Computed values

RhV2W (No. 123) by DFT-PBEsol (remark: without LO-TO splitting) -> highest zone-center phonon frequency 291 cm-1
Sb4VW (No. 8) by r2SCAN+SOC -> volume 21.2 Å³/atom
CoAg2Cu (P4/mmm) by EAM (force field) -> bulk modulus 135 GPa
F6InSr (No. 225) by DFT-PBEsol -> Poisson's ratio (Hill average) 0.373
Ba2OsBiO6 (R-3), -0.75% uniaxial strain along [1-100] by r2SCAN+D3(BJ) (remark: not the ground state; doubtful: the cells may differ in a second way, such as a distortion that only some of them made, so their differences needn't come from the stated change) -> volume 15.3 Å³/atom
MgZr2Rh (P4mm), +1.5% uniaxial strain along [110] by DFT-PBEsol -> lowest optical phonon at the zone centre (negative if imaginary) 124.5 cm⁻¹
YVO4 (I41/amd), -4.5% biaxial strain in the (001) plane by HSE06+BSE -> binding energy of the lowest direct exciton 0.866 eV, refractive index at 589 nm with excitons 2.148; vs experimental value: unstrained YVO4 (tetragonal, I41/amd): refractive index 2.1 (single crystal, average index)
HfMoZr (No. 107), fixed ZrNbMo cell by hybrid DFT (HSE06) -> calculated band gap 0.00 eV
Ag2BaS2Se2Si (No. 42) by hybrid DFT (HSE06) -> calculated band gap 1.65 eV
AgCu3K4 (No. 25) by HSEsol+SOC -> calculated band gap 0.00 eV
Cl4MoOTl (No. 5) by optB86b-vdW+U -> largest spin moment on one atom 0.933 μB
rock-salt SnTe by DFT (LDA) -> volume 30.1 Å³/atom; vs experimental value: volume 31.55 Å³/atom (diffraction)
Ag3La2Pt4Zn (No. 21) by PET-MAD-S 1.6 (machine-learned potential) -> formation energy -0.68 eV/atom
Pt7Ni2 (P-31m), at 7.5 GPa by r2SCAN+rVV10 -> density of states within about 0.2 eV of the Fermi level 0.878 states/eV per atom, spin polarisation near the Fermi level -29.95 %, largest spin moment on one atom 1.187 μB
ZnMoO4 (P2/c), -1.5% uniaxial strain along [001] by TASK -> calculated band gap 3.07 eV; vs experimental value: unstrained ZnMoO4 (wolframite, P2/c): band gap 3.22 eV
ordered In0.5Al0.25Ga0.25Se (No. 121) by PET-MAD-S 1.6 (machine-learned potential) -> volume 26.1 Å³/atom
Ti2VZn (P4/mmm) by MACE-MPA-0 (machine-learned potential) -> shear modulus (Hill average) 45.99 GPa, Young's modulus (Hill average) 119.5 GPa, elastic constant C11 140.2 GPa, elastic constant C12 80.84 GPa, elastic constant C13 73.73 GPa, elastic constant C33 158.8 GPa
chalcopyrite CdSb2Si by hybrid DFT (HSE06) -> calculated band gap 0.82 eV
CdS (No. 160), (0001) biaxial strain, ε = +1.5% by hybrid DFT (HSE06) -> strain normal to the (0001) plane -1.328 %
NaScAg2Cl6 (R3) by PET-OMAD-S (machine-learned potential) -> shear modulus (Hill average) 8.67 GPa, Young's modulus (Hill average) 23.93 GPa, elastic constant C11 47.36 GPa, elastic constant C12 29.43 GPa, elastic constant C13 26.60 GPa, elastic constant C33 42.15 GPa
AuIn2Zn (No. 194) by DFT-PBEsol -> volume 21.4 Å³/atom
ordered Sn0.5Si0.125Ge0.375 (No. 25), [001], [100] shear strain component = +4.5% by DFT-PBEsol (remark: without LO-TO splitting) -> highest zone-center phonon frequency 333 cm-1
Ni2Ta (No. 227) by DFT (r2SCAN) -> density of states within about 0.2 eV of the Fermi level 1.397 states/eV per atom
MgCd2ZnO4 (Amm2) by DFT (r2SCAN) -> hole mass (harmonic mean over directions) 0.491 m_e